Calculated properties

| crystal | symmetry | case | functional | remark | result | observed |
|---|---|---|---|---|---|---|
| Ag5Pb2O6 | P-31m | Bi substituting for Pb, 1 in 4 | r2SCAN+SOC | - | mean density of states in a window of roughly ±0.4 eV centred on E<sub>F</sub> 0.064 states/eV per atom | - |
| PtAs<sub>2</sub> | No. 164 | - | r2SCAN+rVV10 | - | mean density of states in a window of roughly ±0.4 eV centred on E<sub>F</sub> 0.403 states/eV per atom | - |
| TiPtS<sub>4</sub> | No. 164 | neutral antisite Ti on the S sublattice (next to 3 Ti), supercell of 24 atoms | PBE+D3(BJ) | - | mean density of states in a window of roughly ±0.4 eV centred on E<sub>F</sub> 0.565 states/eV per atom | - |
| TaNbCN | R3m | neutral N vacancy, 28-atom cell | PBEsol | - | mean density of states in a window of roughly ±0.4 eV centred on E<sub>F</sub> 0.322 states/eV per atom | - |
| AgNiAl | No. 107 | - | PBEsol | - | mean density of states in a window of roughly ±0.4 eV centred on E<sub>F</sub> 0.408 states/eV per atom | - |
| hexagonal PdTe | - | - | PBEsol | - | mean density of states in a window of roughly ±0.4 eV centred on E<sub>F</sub> 0.503 states/eV per atom | - |
| RhIrO4 | Cmmm | neutral Ir vacancy, 24-atom cell | PBE | - | mean density of states in a window of roughly ±0.4 eV centred on E<sub>F</sub> 0.667 states/eV per atom | - |
| PdNiSi | No. 157 | neutral vacancy on the Si sublattice (next to 6 Ni and 3 Pd), supercell of 27 atoms | PBE | - | mean density of states in a window of roughly ±0.4 eV centred on E<sub>F</sub> 0.466 states/eV per atom | - |
| Ba<sub>3</sub>TaTi<sub>2</sub>O<sub>9</sub> | No. 123 | - | LDA | - | mean density of states in a window of roughly ±0.4 eV centred on E<sub>F</sub> 0.189 states/eV per atom | - |
| ordered W₀.₅Mo₀.₅P₁.₅As₀.₅ | Cm, monoclinic | V(W) (q = 0) center, 36-atom cell | r2SCAN | - | mean density of states in a window of roughly ±0.4 eV centred on E<sub>F</sub> 0.316 states/eV per atom | - |
| Mo3ReS8 | Imm2 | neutral Re-on-Mo antisite (site 1 of 2), 24-atom cell | r2SCAN+D3(BJ) | doubtful | mean density of states in a window of roughly ±0.4 eV centred on E<sub>F</sub> 0.349 states/eV per atom | - |
| Sc4C3N | Pm-3m | - | PBE | - | mean density of states in a window of roughly ±0.4 eV centred on E<sub>F</sub> 0.600 states/eV per atom; shear modulus (VRH average) 89.79 GPa; Hill-averaged Young's modulus 227.4 GPa; highest Γ-point phonon frequency of the simulation cell 482.9 1/cm; enthalpy of mixing ΔH<sub>mix</sub> from the Fm-3m end members ScN and ScC 25.45 meV/atom; Poisson's ratio (Voigt–Reuss–Hill average) 0.266 | - |
| HfMoAs2 | Imm2 | neutral As vacancy (next to 4 Hf and 2 Mo), 36-atom cell | PBEsol | - | mean density of states in a window of roughly ±0.4 eV centred on E<sub>F</sub> 0.357 states/eV per atom | - |
| PtAuZn<sub>2</sub>Ge<sub>2</sub> | No. 160 | substitutional Al on the Ge site (next to 1 Au, 3 Pt and 6 Zn), 1 out of 8 | PBEsol | - | mean density of states in a window of roughly ±0.4 eV centred on E<sub>F</sub> 0.377 states/eV per atom | - |
| tetragonal perovskite SrRuO<sub>3</sub> | No. 140 | - | r2SCAN | - | mean density of states in a window of roughly ±0.4 eV centred on E<sub>F</sub> 0.298 states/eV per atom; spin polarisation near the Fermi level -76.09 %; largest on-site spin moment 1.428 Bohr magnetons | SrRuO3 (Pnma): ordered moment 1.4 μB (for Ru, neutron powder diffraction) |
| HfZrC2 | P4/mmm | O substituting for C (next to 2 Hf and 4 Zr), 25% O | PBE | - | mean density of states in a window of roughly ±0.4 eV centred on E<sub>F</sub> 0.229 states/eV per atom | - |
| SnGe<sub>3</sub> | No. 186 | substitutional Ga on the Ge site (next to 3 Ge and 1 Sn), 16.7% Ga-doped | rSCAN | - | mean density of states in a window of roughly ±0.4 eV centred on E<sub>F</sub> 0.263 states/eV per atom | - |
| Th4AsP3 | Im-3m | Si substituting for As, 1 in 4 | r2SCAN+SOC | - | mean density of states in a window of roughly ±0.4 eV centred on E<sub>F</sub> 0.668 states/eV per atom | - |
| LaPd<sub>2</sub>P<sub>2</sub> | No. 69 | - | LDA | - | mean density of states in a window of roughly ±0.4 eV centred on E<sub>F</sub> 0.306 states/eV per atom | - |
| Y<sub>2</sub>PCl<sub>3</sub> | No. 123 | - | r2SCAN | doubtful | mean density of states in a window of roughly ±0.4 eV centred on E<sub>F</sub> 0.182 states/eV per atom | - |
| CoAl2 | P-3m1 | neutral Co vacancy, 27-atom cell | rSCAN | - | mean density of states in a window of roughly ±0.4 eV centred on E<sub>F</sub> 0.492 states/eV per atom; spin polarisation near the Fermi level -20.66 %; total spin magnetic moment of the cell 6.171 Bohr magnetons; largest on-site spin moment 0.961 Bohr magnetons | - |
| Hf<sub>3</sub>TiSi<sub>8</sub> | No. 21 | - | PBE | - | mean density of states in a window of roughly ±0.4 eV centred on E<sub>F</sub> 0.327 states/eV per atom; enthalpy of mixing ΔH<sub>mix</sub> from the Fddd end members TiSi<sub>2</sub> and HfSi<sub>2</sub> 13.49 meV/atom | - |
| Sr<sub>3</sub>CuFe<sub>2</sub>O<sub>6</sub> | No. 47 | - | WC | - | mean density of states in a window of roughly ±0.4 eV centred on E<sub>F</sub> 0.299 states/eV per atom; spin polarisation near the Fermi level -59.37 %; largest on-site spin moment 2.427 Bohr magnetons | - |
| Al<sub>2</sub>PAs | No. 164 | substitutional Sn on the Al site (site 2 of 5), 1 out of 24 | LDA | - | mean density of states in a window of roughly ±0.4 eV centred on E<sub>F</sub> 0.215 states/eV per atom | - |